DFT results

(100) In3PAs2 surface (Imm2), slab thickness = 8.5 Å by PBE → ionisation energy 4.9 eV
L12 LaSn3 (Pm-3m) by MACE-MPA-0 (machine-learned potential) → atomic volume 28 Å^3/atom [measured: volume = 27.17 Å³/atom (diffraction)]
Al3In3WO12 (R3) by WC → harmonic mean of the directional hole effective masses 7.245 m_0
Y5Ir3 (P4/ncc) by PET-MAD-S 1.6 (machine-learned potential) → formation energy from the elements -0.9 eV atom⁻¹
rock-salt TiN (Fm-3m), (001) surface, 6.3 Å film by LDA → E_vac − E_F 3.4 eV [measured: TiN (Fm-3m): work function = 3.75 eV]
Ge5Si (P3m1) by PBE → a-axis lattice constant 4.043 Å, c 9.865 Å
Al6AsP2Sb3 (P31m) by HSEsol (remark: doubtful: it includes the strain energy of another functional's geometry) → formation energy referenced to the P3m1 phases of Al2AsSb and Al2PSb -1.070 meV/atom
Cd4ZnS5 (Cm) by PBEsol → formation energy from the elements -0.7 eV atom⁻¹